We ran r2SCAN+rVV10 on trigonal Br1 Ir1 Th1 (P-3m1) and found that its mean atomic volume is 27.8 Å^3/atom. When Li4V2O7 (P1) is calculated with r2SCAN+U, the mean atomic volume is 11.6 Å^3/atom. When orthorhombic Br3 Fe1 K1 (Pnma) is calculated with r2SCAN+rVV10, the mean atomic volume is 26.9 Å^3/atom. When orthorhombic F6 Li1 Mn2 (Cmmm) is calculated with r2SCAN+U, the mean atomic volume is 11.6 Å^3/atom. When CsCl-type GdAg (Pm-3m) is calculated with DFT (PBE), the mean atomic volume is 25.1 Å^3/atom. In experiments on GdAg (Pm-3m), the volume is 24.76 Å³/atom (diffraction). When cubic O5 P2 (I2_13) is calculated with DFT (PBE), the mean atomic volume is 18.0 Å^3/atom. In the lab, O5 P2 (Pnma) shows a volume of 11.50 Å³/atom (233 K, diffraction). We ran DFT (r2SCAN) on triclinic B1 C3 N3 Sr2 (P-1) and found that its mean atomic volume is 16.5 Å^3/atom. We ran DFT (PBE) on rhombohedral ordered GeTe0.5Se0.25S0.25 (R3m) and found that its mean atomic volume is 25.2 Å^3/atom.